Computed values

Task: estimate the a search for surface states (r2SCAN+rVV10) result for Mg3Hg2S5 [I-4m2].
Answer: computed surface electronic gap from a semilocal exchange-correlation functional 1.37 eV

Task: estimate the r2SCAN+U result for SnV3O9 [Cc].
Answer: computed direct band gap 0.83 eV and bandgap calculated with spin–orbit coupling (SOC) 0.74 eV

Q: What does r2SCAN give for Nb3Cr3C [Fd-3m]?
A: The ΔH_f is -0.1 eV atom⁻¹.

Task: estimate the r2SCANh result for TlAg7Ga8O16 [C2/m].
Answer: magnetic moment 0.0 μB/atom

Q: What does r2SCAN give for YPdGa5 [P4/mmm]?
A: The ρ_calc is 7.02 g/cm³, the decomposition energy ΔE_d (compound minus competing phases) is 25 meV atom⁻¹, the crystal binding energy relative to isolated atoms is 3.73 eV atom⁻¹ and the total density of states (TDOS) at E_F is 0.34 per eV per atom.

Q: What does r2SCAN give for Bi5Pt2O12 [C2/m]?
A: The bulk modulus K is 117 GPa.

Task: estimate the HSE06 result for Ba5(BO3)3(CN) [C222_1].
Answer: magnetic moment 0.0 μB/atom

Task: estimate the r2SCAN result for the (001) facet of Zr3Te [I-4].
Answer: WF 3.2 eV

Task: estimate the DD-r2SCANH with spin-orbit coupling result for MgCd4O5 [I-4].
Answer: E_g^dir − E_g (DD-r2SCANH) 0.00 eV

Task: estimate the HSE06 result for KPrPdO3 [C2/m] (remark: 4f levels left out).
Answer: computed band gap 2.3 eV

Task: estimate the the study of doping limits (r2SCAN, against HSE06's band edges) result for MgZn2S3 [Cmc2_1].
Answer: upper limit of the Fermi level under n-type doping, measured down from the CBM 0.28 eV and E_F − E_V at the p-type doping limit -0.03 eV

Task: estimate the r2SCAN result for the (100) surface of tetragonal CaTiO3 [I4/mcm].
Answer: ionization potential (IP) 6.5 eV

Task: estimate the r2SCAN result for the (010) facet of Mg8Cd15SnS24 [P1].
Answer: surface energy per unit area 0.3 J m-2

Q: What does r2SCAN give for an interstitial helium atom (He_i) in ZnGa [Cmcm]?
A: The relaxation volume of one He interstitial is 46.2 Å3 and the change in total magnetization of the cell upon insertion of one He atom is 0.00 μ_B.

Task: estimate the r2SCAN result for KTaO3 [Pnma].
Answer: ΔH_f -2.6 eV atom⁻¹
As measured, KTaO3 (perovskite, Pm-3m) has a formation enthalpy of -1408 kJ/mol (powder, calorimetry).

Task: estimate the r2SCAN result for PtIr7N16 [P1].
Answer: mean atomic volume 9 Å³ per atom